formula & symmetry & case & measured & functional & remark & result \\
\hline
CdMgSTe & P3m1, #156 & (11$\bar{2}$0)-oriented surface, 8.6 Å film & - & DFT (PBEsol) & - & average nearest-neighbor distance 2.509 Å; geometric slab thickness excluding atomic radii 7.426 Å; minimum atomic pair distance r$_{min}$ 2.368 Å \\
RbNaH2O2 & Pm & P substituting for O (5-fold site), under +1% of biaxial strain in the (001) plane (on the ordered crystal's own axes), 1 in 12 & - & r2SCAN meta-GGA & doubtful: it includes the strain energy of another functional's geometry & substitutional energy 4.2 eV \\
ZrMg$_{14}$Li & Amm2, #38 & neutral Mg vacancy (site 1 of 7), 32-atom cell & - & rev-vdW-DF2 & - & electronic DOS in a window of about ±0.4 eV centered on the Fermi energy 0.500 states/eV per atom \\
Al$_{2}$CuNi & P4/mmm, #123 & (110)-oriented surface, 8.2 Å film & - & WC & - & electronic DOS in a window of about ±0.2 eV centered on the Fermi energy 0.365 states/eV per atom \\
Al5As3Sb2 & R3m & - & - & DFT (PBE) & - & cell volume per atom 26 A^3/atom \\
Cu2Au7Zn3 & P-62m & - & - & DFT (PBE) & - & electronic DOS in a window of about ±0.4 eV centered on the Fermi energy 0.309 states/eV per atom; energy relative to the composition-weighted average of Cu$_{3}$Zn and Au$_{3}$Zn in their P$\bar{6}$m2 forms 6.083 meV per atom \\
ordered Si$_{0.125}$Ge$_{0.875}$ & P3m1, #156 & neutral Ge vacancy (site 3 of 7), 72-atom cell, Si-rich & - & DFT (PBEsol) & - & E$_{form}$ 2.1 eV \\
SnTiSe & P3m1, #156 & (11$\bar{2}$0)-oriented surface, 5.0 Å film & - & DFT (PBEsol) & - & electronic DOS in a window of about ±0.2 eV centered on the Fermi energy 0.942 states/eV per atom \\
Zn$_{3}$CdSe$_{2}$Te$_{2}$ & Cmm2, #35 & - & - & PBE+D3(BJ) & - & effective mass of electrons 0.08 m0 \\
Rb$_{2}$TeCl$_{6}$ & Fm$\bar{3}$m, #225 & - & optical gap = 2.38 eV (300 K, diffuse reflectance) & HSE03 & - & theoretical VBM–CBM gap 2.9 eV \\
AlGaAsSb & R3m, #160 & - & - & DFT (PBE) & - & lowest Γ-point phonon frequency excluding acoustic modes (imaginary reported as negative) 52.06 cm-1 \\
BiSbTe$_{3}$ & C2/m, #12 & - & BiSbTe3 (R-3m): hole mass = 0.14 m_e (single crystal, cyclotron mass, p-type metallic sample, Shubnikov-de Haas oscillations) & r²SCAN+D3(BJ) & - & orientationally averaged effective hole mass (harmonic average) 0.122 m0 \\
MgGeBr6 & R3 & sheet, 1 layer & - & DFT-LDA & - & ionization potential 7.3 eV \\
3R-MoSe$_{2}$ & - & - & MoSe2 (2H, P63/mmc): smallest direct gap = 1.69 eV (single crystal, 77 K, A exciton series limit, E perpendicular to c, exciton absorption series) & optB88-vdW & - & theoretical smallest direct gap 1.390 eV \\
AuLa & Cmcm, #63 & (010)-oriented surface, 17.0 Å film & - & DFT (PBEsol) & - & surface formation energy 0.8 J m-2 \\
ordered Ta$_{0.5}$Nb$_{0.5}$N & Imm2, #44 & (100)-oriented surface, 5.9 Å film & - & WC & - & electron work function 3.9 eV \\
CdZnS2 & P3m1 & (11-20) surface, 3.9 Å film & - & PET-OMAD-S (machine-learned potential) & - & surface formation energy 0.3 J m-2 \\
CsCl-type SiCo & Pm-3m & (110) surface, 13.8 Å film & SiCo (P213): work function = 4.87 eV (polycrystal) & r2SCAN meta-GGA & doubtful & electron work function 4.8 eV \\
anti-PbCl2-type Rb$_{2}$S & - & - & Rb2S (Fm-3m): formation enthalpy = -361 kJ/mol (298 K) & RPBE & doubtful: it includes the strain energy of another functional's geometry & E$_{f}$ -0.9 eV/atom \\
C11b WSi$_{2}$ & - & (110)-oriented surface, 9.1 Å film & WSi2 (I4/mmm): work function = 4.62 eV & DFT (PBE) & - & electron work function 4.3 eV \\
GaLiS$_{2}$ & I$\bar{4}$2d, #122 & - & GaLiS2 (Pna21): band gap = 4.15 eV & WC & - & theoretical smallest direct gap 2.669 eV \\
marcasite-type CuSe$_{2}$ & - & (100)-oriented surface, 12.4 Å film & - & DFT (PBEsol) & - & electron work function 5.0 eV \\
AgLaO$_{2}$ & P6$_{3}$/mmc, #194 & (11$\bar{2}$0)-oriented surface, 5.8 Å film & - & r2SCAN meta-GGA & - & theoretical VBM–CBM gap 2.4 eV \\
C14 Os$_{2}$Zr & - & substitutional Hf on the Zr site, 1 in 12 & - & r2SCAN meta-GGA & - & electronic DOS in a window of about ±0.4 eV centered on the Fermi energy 0.851 states/eV per atom \\
ZnSiCS & R3m, #160 & - & - & PBE+D3(BJ) & - & cell volume per atom 15 A^3/atom \\
H$_{2}$FeO$_{2}$ & - & atomically thin sheet & - & HSE03 & - & largest atomic spin magnetic moment 3.700 μ_B \\
rhombohedral Bi$_{2}$Se$_{3}$ & - & atomically thin sheet, 3 layers & - & HSE06 hybrid DFT & - & E$_{vac}$ − E$_{CBM}$ 5.0 eV \\
MgSr$_{2}$H$_{6}$ & P$\bar{3}$m1, #164 & (10$\bar{1}$0)-oriented surface, 4.7 Å film & - & DFT (PBE) & - & ionization potential 2.5 eV \\
Ni$_{3}$CoSi$_{8}$ & Pmmm, #47 & - & - & DFT (PBEsol) & - & electronic DOS in a window of about ±0.4 eV centered on the Fermi energy 0.191 states/eV per atom \\
rhombohedral ScBi$_2$AlO$_6$ & R3 & neutral vacancy on the aluminum sublattice (VAl), supercell size: 40 atoms & - & DFT (PBEsol) & doubtful & M$_{tot}$ per cell 0.916 μ_B \\
V$_{3}$Hf & Cmmm, #65 & - & - & DFT (PBE) & - & cell volume per atom 16 A^3/atom \\
WGeSi & I4mm, #107 & (100)-oriented surface, 8.1 Å film & - & r2SCAN meta-GGA & - & surface formation energy 2.4 J m-2 \\